Computed values

Ga₂AlBN₄ in P6̄m2 / rev-vdW-DF2 / computed bandgap energy 1.51 eV
Sn₅C₃ in P4̄3m / DFT-PBEsol / volume per atom 20.0 A^3/atom
CdSeMoO₆, sheet / DFT (LDA) / computed bandgap energy 3.12 eV
PdAuSn₈ in C222, (001) plane strained biaxially by -0.75% / DFT (r2SCAN) / average DOS within approximately ±0.2 eV of the Fermi level 0.359 states/eV per atom / average in-plane stress (tensile positive) -0.903 GPa
ordered Al₀.₅Ga₀.₅P₀.₅As₀.₅ in Pmc2₁, at a pressure of 1 GPa / DFT-PBEsol (remark: doubtful) / direction-averaged optical dielectric constant 10.20 / static refractive index n(0) averaged over directions 3.193
MgZn₃Cd₂O₆ in Cm, (100) plane strained biaxially by +2% / r2SCAN+D3(BJ) / computed bandgap energy 0.93 eV
ordered Hg₀.₃₇₅Zn₀.₆₂₅S in Pm, ε = +3% along [010], all other strain components zero / Stillinger-Weber (force field) / strain energy per atom 8.037 meV/atom / uniaxial tensile stress (negative in compression) 3.909 GPa
Zr10Al3Sb3 in P-62m, -2.4% biaxial strain in the (0001) plane / DFT-PBE / computed bandgap energy 0.00 eV
ScLa2InO6 in R3 / MACE-MPA-0 (machine-learned potential) / C44 54.86 GPa / VRH Poisson's ratio 0.267 / aggregate compressional wave velocity V_P 5.246 km s⁻¹ / shear sound speed (polycrystalline) 2.957 km s⁻¹ / Debye temperature derived from elastic moduli 403.9 K
4H-SiC, at a pressure of 7.5 GPa / HSE06@PBE / computed smallest direct gap 4.440 eV [experimental value: SiC (3C, F-43m) at ambient pressure: smallest direct gap 6.0 eV (298 K)]
NbMoS₃Se, sheet, uniaxial ε = +0.75% along the shortest lattice translation / DFT-PBE / average DOS within approximately ±0.2 eV of the Fermi level 0.460 states/eV per atom / strain energy per atom 0.571 meV/atom / uniaxial stress (tension positive) 0.757 N/m
TiSO₅ in Pnma, uniaxial [010] strain of +2% / CHGNet 0.3.0 (machine-learned potential) / volume per atom 14.2 A^3/atom [experimental value: unstrained TiSO5 (Pnma): volume 12.95 Å³/atom (298 K, diffraction)]
ordered Mg₀.₅Zn₀.₅Te in Cm / PBE0@PBE / computed bandgap energy 3.11 eV
MoO₃ in Cmcm / rev-vdW-DF2 / lattice parameter a 3.768 angstrom / cell parameter along the b axis 14.42 angstrom / c-axis lattice parameter 3.748 angstrom / crystallographic density D_x 4.697 g/cc / average nearest-neighbour interatomic distance 1.802 angstrom / shortest center-to-vertex distance in the Mo coordination polyhedron 1.679 angstrom [experimental value: MoO3 (molybdite, Pnma): density 4.709 g/cm³ (X-ray density)]
YInGa₂O₆ in R3 / DFT-PBEsol / volume per atom 11.6 A^3/atom
TaVMoO8 in Cm, -1% uniaxial strain along [001] / DFT (r2SCAN) / maximum first-shell V–neighbour separation r_max 1.706 angstrom / average lateral strain 0.218 %
SnO₂ in P6₂22 / MACE-MPA-0+D3(BJ) (machine-learned potential) / E_form -1.44 eV/atom [experimental value: SnO2 (rutile, P42/mnm): formation enthalpy -138.8 kcal/mol]
TiMoNi2Si4 in P2/m / DFT-PBE / crystallographic density D_x 5.791 g/cc / average nearest-neighbour interatomic distance 2.415 angstrom / lattice parameter a 4.532 angstrom / cell parameter along the b axis 3.405 angstrom / c-axis lattice parameter 6.940 angstrom / conventional unit cell angle β 90.32 degrees
AuZnP₃ in C2/m, uniaxial [100] strain of +3% / DFT-PBE / computed bandgap energy 0.00 eV
In₂AlN₃ in C2/m / PET-OMAD-S (machine-learned potential) / volume per atom 11.3 A^3/atom
Ca₂InTaO₆ in P4/mmm / vdW-DF-cx / orientationally averaged effective hole mass (harmonic average) 0.633 m_e
SnGeSiN₄ in Pm / PET-OMAD-S+D3(BJ) (machine-learned potential) / B_0 156 GPa
Pt₃Pb₂TeS in R3m, (0001) plane strained biaxially by -0.75% / PET-MAD-S 1.6 (machine-learned potential) / volume per atom 23.6 A^3/atom
CoAl in P2₁3, uniaxial [001] strain of -0.5% / DFT-PBEsol / volume per atom 11.7 A^3/atom
CaZn₂P₂ in P3̄m1, (112̄0) plane strained biaxially by +1.5% / PBE+D3 / effective mass of electrons 0.33 m_e
LuYAl₂O₆ in R32, (0001) plane strained biaxially by -2% / PET-MAD-S 1.6+D3(BJ) (machine-learned potential) / strain energy per atom 13.59 meV/atom / average in-plane stress (tensile positive) -11.33 GPa
Li₂NaPb in Fm3̄m / revPBE (remark: without LO-TO splitting) / highest optical phonon frequency at Γ 257 1/cm
Zn2NCl in R3m / PBE+D3 / volume per atom 16.9 A^3/atom
BaMgC2O6 in R-3c / DFT-PBE / volume per atom 12.7 A^3/atom [experimental value: BaMgC2O6 (R32): volume 12.19 Å³/atom (diffraction)]
Sn2HgSeTe2 in P3m1 / PET-OMat-S (machine-learned potential) / volume per atom 29.8 A^3/atom
RuCu3 in R-3m / RPBE / average DOS within approximately ±0.2 eV of the Fermi level 0.760 states/eV per atom / average Fermi velocity 4.335 10⁵ m/s
HfSnO4 in P4/mmm, at 12 GPa / DFT (r2SCAN) / lattice parameter a 3.526 angstrom / c-axis lattice parameter 4.988 angstrom / crystallographic density D_x 9.670 g/cc / average nearest-neighbour interatomic distance 2.159 angstrom / shortest center-to-vertex distance in the Hf coordination polyhedron 2.158 angstrom / maximum first-shell Hf–neighbour separation r_max 2.158 angstrom